| compound | space group | case | lab value | theory | remark | result |
|---|---|---|---|---|---|---|
| C18H12AgS12 | P-1, #2 | - | - | r2SCAN+D3(BJ) | - | density 2.192 g/cm³; mean distance to the nearest neighbour 1.377 Å; lattice constant a 6.390 Å; lattice constant b 7.267 Å; lattice constant c 12.20 Å; mean distance from the Ag site to its 4 nearest neighbours 2.469 Å |
| dimanganese nitride | Pnnm, #58 | - | - | MS0 | - | formation energy -0.25 eV/atom |
| rubidium potassium zinc phosphide (Rb2K2ZnP2) | R-3m, #166 | +1.2% uniaxial strain parallel to [1-100] | - | PET-OMat-S (machine-learned potential) | - | energy relative to the unstrained cell 0.334 meV/atom; uniaxial stress, positive in tension 0.241 GPa |
| RuMoS4Cl | P4/nmm, #129 | - | - | PBEsol+DMFT | - | largest lasting moment of a d shell in the paramagnet 0.250 μB; largest instantaneous moment of a d shell 1.751 μB; mass enhancement of the quasiparticles 1.151 |
| In3Al2P5 | R3m | - | - | WC | - | hole mass (harmonic mean over directions) 0.224 m_e |
| LiNbO3-type ZnGeO3 | R3c | at 3 GPa | - | GGA-PBEsol | - | mean electron effective mass 0.23 m_e |
| K2N2Cl | C2/m, #12 | +1.5% uniaxial strain parallel to [100] | - | GGA-PBEsol | - | density of states within about 0.2 eV of the Fermi level 0.540 states/eV per atom; energy relative to the unstrained cell 0.303 meV/atom; uniaxial stress, positive in tension 0.298 GPa |
| magnesium cadmium sulfide (MgCd6S7) | R3m, #160 | -0.75% equibiaxial strain in (0001) | - | GGA-PBEsol | - | volume 24.3 Å³/atom |
| yttrium iron carbide (YFeC2) | Amm2, #38 | - | - | GGA-PBEsol | - | density 5.939 g/cm³; mean distance to the nearest neighbour 1.818 Å; lattice constant a 3.608 Å; lattice constant b 4.497 Å; lattice constant c 5.816 Å; mean distance from the Y site to its 14 nearest neighbours 2.756 Å |
| scandium nitride | P42/mnm, #136 | at the lattice parameters of GaN | - | HSE | - | mean electron effective mass 0.46 m_e |
| CaMgYTaO6 | F-43m, #216 | - | - | HSE | - | calculated band gap 4.75 eV |
| Ir-Pt-Ag-Al compound IrPtAg2Al4 | P4mm, #99 | +3% uniaxial strain parallel to [100] | - | GGA-PBEsol | - | density of states within about 0.2 eV of the Fermi level 0.310 states/eV per atom; energy relative to the unstrained cell 2.871 meV/atom; uniaxial stress, positive in tension 1.410 GPa |
| manganese disulfide | P-3m1, #164 | - | MnS2 (Pa-3): volume 18.76 Å³/atom (diffraction) | r2SCAN+rVV10 | - | volume 18.3 Å³/atom |
| gold indium antimonide (Au2InSb) | P-1, #2 | - | - | GGA-PBEsol | - | volume 21.4 Å³/atom |
| Ta-Ni compound Ta7Ni | I4/mmm, #139 | at a pressure of 1.5 GPa | - | MS-PBEl | - | density of states within about 0.2 eV of the Fermi level 0.720 states/eV per atom |
| Mn-In-Al compound Mn5In2Al | I4/mmm, #139 | - | - | GGA-PBEsol | - | density of states within about 0.2 eV of the Fermi level 0.810 states/eV per atom; spin polarisation near the Fermi level -5.77 %; largest spin moment on one atom 2.297 μB; magnetocrystalline anisotropy (positive for an easy axis) 0.100 meV/atom; magnetocrystalline anisotropy per volume (positive for an easy axis) 1.159 MJ/m³; orbital moment of the most magnetic element 0.025 μB |
| Sc4Ag2CuAl | R-3m | - | - | PET-OMat-S (machine-learned potential) | - | formation energy -0.32 eV/atom |
| silver gold nickel antimonide (AgAuNiSb) | P3m1, #156 | - | - | GGA-PBEsol | without LO-TO splitting | highest zone-center phonon frequency 232 cm-1 |
| Co-Rh compound CoRh4 | I4/m, #87 | - | - | SevenNet-0 (machine-learned potential) | without LO-TO splitting | highest zone-center phonon frequency 211 cm-1 |
| beryllium lead sulfide (BePb4S5) | R-3m, #166 | - | - | r²SCAN | - | formation energy -0.52 eV/atom |
| Mg4Te2I3Br | Cm | - | - | evGW0@r2SCAN | - | calculated smallest direct gap 2.943 eV |
| thallium nickel tin telluride (Tl2NiSnTe4) | I-42m, #121 | - | - | MACE-MPA-0 (machine-learned potential) | - | volume 32.3 Å³/atom |
| ScPd5As | P4/mmm | - | - | HSE | - | calculated band gap 0.00 eV |
| Fe-Co-Ni compound FeCo3Ni4 | Immm, #71 | +0.8% equibiaxial strain in (100) | - | EAM (force field) | - | energy relative to the unstrained cell 0.746 meV/atom; mean in-plane stress, positive in tension 1.182 GPa |
| BaSrYNbO6 | I-4, #82 | - | - | DFT-LDA | - | calculated band gap 3.21 eV |
| Sc5AgS8 | F-43m | +1% biaxial strain in the (111) plane, other dimensions held | - | revPBE0 | - | calculated band gap 3.23 eV |
| V-Cr-Pt compound VCrPt6 | P4/mmm, #123 | +1.5% (001) biaxial strain, out-of-plane dimension fixed | - | HSE | - | calculated band gap 0.00 eV |
| TiVPd4 | C2/m | - | - | MACE-MPA-0 (machine-learned potential) | - | shear modulus (Hill average) 54.70 GPa; Young's modulus (Hill average) 147.2 GPa; Poisson's ratio (Hill average) 0.346; longitudinal speed of sound in a polycrystal 4.899 km/s; transverse speed of sound in a polycrystal 2.379 km/s; elastic Debye temperature 322.6 K |
| anti-ThCr2Si2-type Gd2BiO2 | - | under +4.5% shear between [001] and [100] | - | GGA-PBEsol | - | mean distance to the nearest neighbour 2.482 Å; shortest distance from Gd to its first shell of neighbours 2.239 Å; longest distance from Gd to its first shell of neighbours 2.245 Å |
| CaAgSn2 | P4/nmm | - | - | PET-MAD-S 1.6 (machine-learned potential) | - | bulk modulus 44 GPa |
| wurtzite magnesium telluride | - | under +1.8% shear between [1-100] and [11-20] | - | r2SCAN+rVV10 | - | mean electron effective mass 0.19 m_e |
| KNaSe | P4/nmm | - | - | HSE | - | mean electron effective mass 0.26 m_e |